Calculated properties

Q: What does DFT-r2SCAN give for monoclinic sodium cobalt vanadium oxide (NaCoV2O6) in C2/m?
A: The maximum site-projected spin moment is 1.010 μ_B.

Q: What does DFT-PBEsol give for tetragonal intermetallic Ru2Co3Ni3 in P-4m2?
A: The E_form is 0.15 eV per atom.

Task: estimate the DFT-PBEsol result for orthorhombic calcium lead zirconium oxide (CaPb2Zr3O9) in Amm2 (+2% uniaxial strain along [010]).
Answer: theoretical lowest direct bandgap 3.351 eV

Q: What does DFT-PBE give for α-gallium?
A: The lowest zone-center optical phonon frequency (negative if imaginary) is 66.52 1/cm.

Task: estimate the MACE-MPA-0+D3(BJ) (machine-learned potential) result for hexagonal Al2NP in P-6m2 (remark: doubtful: the cell is unstable against strain in DFT).
Answer: elastic constant C11 203.2 GPa, elastic constant C12 241.2 GPa, elastic constant C13 15.67 GPa, elastic constant C33 117.3 GPa and elastic constant C44 21.41 GPa

Task: estimate the optB86b-vdW result for orthorhombic tantalum tungsten nitride (TaWN2) in Pmm2 (Pmm2 order with 50% unlike pairs).
Answer: density of states N(E) averaged over approximately E_F ± 0.4 eV 0.387 states/eV per atom

Task: estimate the PBE+D3(BJ) result for demicheleite-(Cl) (BiSCl) in Pnma (+3% uniaxial strain along [010]).
Answer: unit cell dimension a 7.752 Å, unit-cell parameter b 4.107 Å, c-axis length 9.552 Å, ρ_calc 6.039 g/cc, avg. NN distance r_NN 2.724 Å and minimum first-shell coordination distance d_min of S 2.625 Å
Experimentally, BiSCl (Pnma) has a = 7.751, b = 3.995, c = 9.992 Å (diffraction, on the paper's own axes). Experimentally, unstrained BiSCl (Pnma) has a density of 6.04 g/cm³ (298 K, X-ray).

Task: estimate the MEAM (force field) result for cubic intermetallic VPt3 in Pm-3m (-1% biaxial strain in the (111) plane).
Answer: E_strain 3.920 meV/atom and average of the two in-plane principal stresses (tension taken as positive) -4.504 GPa

Q: What does DFT-r2SCAN give for rhombohedral GST124 in R-3m (-1.2% biaxial strain in the (0001) plane) (remark: doubtful)?
A: The density of states N(E) averaged over approximately E_F ± 0.2 eV is 0.310 states/eV per atom.

Q: What does Stillinger-Weber (force field) give for monoclinic mercury zinc sulfide (HgZn3S4) in Cm?
A: The volume is 21.2 Å^3/atom.

Q: What does PET-OMAD-S (machine-learned potential) give for NbSiC2 in P63mc?
A: The lowest zone-center optical phonon frequency (negative if imaginary) is 76.51 1/cm.

Q: What does TPSS give for monoclinic SRO in C2/m?
A: The density of states N(E) averaged over approximately E_F ± 0.4 eV is 0.612 states/eV per atom.

Task: estimate the DFT-r2SCAN result for hexagonal CaHgOS in P6_3mc.
Answer: hole effective mass (harmonic mean over directions) 0.479 m₀

Task: estimate the DFT-PBEsol result for Ta4Nb4SiCN4 in C222 (-1.5% biaxial strain in the (001) plane).
Answer: maximum distance from C to its first-shell neighbors 2.190 Å and ε_zz (z normal to the (001) plane) 1.293 %

Q: What does GW (G0W0@PBEsol) give for trigonal magnesium antimonide in P-3m1 (-0.75% biaxial strain in the (0001) plane)?
A: The theoretical lowest direct bandgap is 1.776 eV.

Q: What does DFT (LDA) give for tetragonal calcium aluminum tantalum oxide (Ca2AlTaO6) in P4/mmm (remark: without LO-TO splitting)?
A: The maximum zone-center phonon frequency (no LO-TO splitting) is 846 1/cm.